Calculated properties

L10 PtNi, +3% [001]/[100] shear strain / DFT (r2SCAN) / net spin moment: 0.6 Bohr magnetons per atom; vs lab value: unstrained Ni0.5Pt0.5 (alloy, Fm-3m): saturation moment per atom = 0.22 μB (average moment per atom)
Co2Ga2Se5 in P-3m1, at 3 GPa / v2-sregTM / net spin moment: 0.2 Bohr magnetons per atom
Ni6CoW in P4/mmm, No. 123 / DFT (PBEsol) / net spin moment: 0.3 Bohr magnetons per atom
FeMn2Ge in P4/mmm, No. 123 / DFT-LDA / net spin moment: 1.4 Bohr magnetons per atom
Ni3CoGe2 in P3m1, No. 156, in the unit cell of PtNi3Ge2 / DFT (r2SCAN) / net spin moment: 0.2 Bohr magnetons per atom
Al4Co5 in I4/mmm, No. 139, (001) biaxial strain, ε = -4.5% / DFT-LDA / net spin moment: 0.3 Bohr magnetons per atom
Ir2FeV in Pmmm, No. 47 / DFT (PBEsol) / net spin moment: 0.5 Bohr magnetons per atom
Fe8Li3ZnGe4 in I4/mmm / GAM / net spin moment: 1.3 Bohr magnetons per atom
BaBe2NiB2O6F2 in P-3 / PBEsol+U / net spin moment: 0.1 Bohr magnetons per atom
In2CuAg2Co in P3m1, No. 156 / DFT-LDA / net spin moment: 0.2 Bohr magnetons per atom
CrAu3 in Pm-3m / DFT (PBEsol) / net spin moment: 1.1 Bohr magnetons per atom
VHf2Se4Te2 in C2/m, No. 12, at 1.5 GPa / r²SCAN+D3(BJ) / net spin moment: 0.2 Bohr magnetons per atom
Sn3Co8Cu4Si in R-3m, No. 166, at 8 GPa / DFT (PBEsol) / net spin moment: 0.0 Bohr magnetons per atom
Li4RhO4 in I4/m / DFT (r2SCAN) / net spin moment: 0.3 Bohr magnetons per atom
Co2Ca2O5 in P4/mmm, No. 123 / DFT (r2SCAN) (remark: not the ground state; doubtful) / net spin moment: 0.6 Bohr magnetons per atom
Cd5FeY in P4/mmm, No. 123, ε_biax = +1.6% in the (110) plane, all other strains zero / DFT (PBEsol) (remark: not the ground state) / net spin moment: 0.0 Bohr magnetons per atom
RuPbSrBaO6 in F-43m, No. 216 / hybrid DFT (HSE06) (remark: not the ground state) / net spin moment: 0.3 Bohr magnetons per atom
Co3CrSb4 in P-3m1, No. 164, spin-parallel state / hybrid DFT (HSE06) / net spin moment: 0.8 Bohr magnetons per atom
Mo2NbTiO6 in R3, No. 146, in the unit cell of TiVMo2O6 / DFT (PBEsol) / net spin moment: 0.0 Bohr magnetons per atom
Pd2Co5 in C2/m, No. 12, in the unit cell of Co5Ni2 / DFT (PBEsol) / net spin moment: 1.3 Bohr magnetons per atom
CoRh8 in I4/mmm, No. 139, at 8 GPa / DFT (r2SCAN) / net spin moment: 0.3 Bohr magnetons per atom
CrCu2Br6 in R3, No. 146 / rev-vdW-DF2 / net spin moment: 0.2 Bohr magnetons per atom
CrLiTl2H6 in P-3m1, No. 164 / hybrid DFT (HSE06) / net spin moment: 0.3 Bohr magnetons per atom
Al3Co3WTa in Pmm2, No. 25 / AM05 / net spin moment: 0.0 Bohr magnetons per atom
GaInMo2O8 in Imm2, No. 44 / MN15-L / net spin moment: 0.2 Bohr magnetons per atom
antiperovskite SnCr3N / HSE12 / net spin moment: 0.0 Bohr magnetons per atom
AgAuTi in I4mm, No. 107 / TM / net spin moment: 0.2 Bohr magnetons per atom
VW3Se6Te2 in P-6m2 / r²SCAN+D3(BJ) / net spin moment: 0.1 Bohr magnetons per atom
BiIn2IrO8 in Cmmm, No. 65, (001) biaxial strain, ε = +1.6% / PBEsol+SOC / net spin moment: 0.1 Bohr magnetons per atom
NbHfVS6 in R3, No. 146 / optB88-vdW / net spin moment: 0.2 Bohr magnetons per atom
OsWKO6 in P312, No. 149 / SCAN / net spin moment: 0.3 Bohr magnetons per atom
CoRhTiGe in R3m, No. 160, (0001) biaxial strain, ε = +1.6% / hybrid DFT (HSE06) / net spin moment: 0.0 Bohr magnetons per atom